[HSE06+D3] C₇H₅FO₂ (P2₁): theoretical bandgap energy = 3.28 eV
[DFT (PBEsol)] Hf₈Ru₃Pt (P4/mmm): elastic stiffness coefficient c33 = 214.3 GPa, elastic stiffness coefficient c44 = 80.95 GPa, ν (Hill average) = 0.302, polycrystalline longitudinal elastic wave velocity v_l = 4.224 km/s, v_t (polycrystal) = 2.251 km/s, Debye temperature from elastic constants = 284.7 K
[DFT (r2SCAN)] Li2Ta2SeTe3 (P3m1): theoretical bandgap energy = 0.70 eV
[SCAN+rVV10] ordered Mg₀.₅Hg₀.₂₅Zn₀.₂₅S (P3m1): theoretical direct band gap = 1.492 eV
[DFT (r2SCAN)] Zr₂S₃ (C2/m): shortest center-to-vertex distance in the Zr coordination polyhedron = 2.531 angstrom, longest Zr bond length in the first coordination shell = 2.634 angstrom
[HSEsol] Tm₂O₂Se (P-3m1): largest local spin magnetic moment μ_spin = 1.974 μ_B
[DFT (r2SCAN)] Zr₂HgAl (P4/mmm): lattice constant a = 3.056 angstrom, cell parameter along the c axis = 8.613 angstrom, crystallographic density D_x = 8.463 g/cm^3, mean distance to the closest neighbouring atom = 2.985 angstrom
[v2-sregTM] LiO₂ (Pnnm): density of electronic states g(E) within roughly 0.2 eV on either side of the Fermi level = 0.549 states/eV per atom
[DFT (PBEsol)] Zr₅W₄ (I4/mmm): theoretical bandgap energy = 0.00 eV
[DFT (PBEsol)] ordered Mg₀.₂₅Hg₀.₅Zn₀.₂₅Te (Pmm2), -3% strain applied along the [001] axis: theoretical direct band gap = 0.370 eV
[PET-OMat-S (machine-learned potential)] Y₃Te₂Se₂ (C2/m): volume = 29.8 A^3/atom
[DSH] NaBa₂O₆At (Fm-3m), -1.2% strain applied along the [001] axis: theoretical direct band gap = 4.469 eV
[DFT (r2SCAN)] Ni₃S (C2/m), at p = 15 GPa: theoretical bandgap energy = 0.00 eV
[DD-RSH-CAM] CaF₂ (P6₃/mmc), at p = 8 GPa: theoretical bandgap energy = 12.13 eV [lab value: CaF2 (Fm-3m) at ambient pressure: band gap 12.6 eV]
[DFT (r2SCAN)] CaTa2O6 (C2/m): volume = 13.8 A^3/atom [lab value: CaTa2O6 (Pnma): volume 12.41 Å³/atom (diffraction)]
[PET-OMAD-S (machine-learned potential)] ordered Sr₁.₅Ca₂.₅NiS₆ (R32), -2.4% biaxial strain parallel to (11-20): volume = 20.5 A^3/atom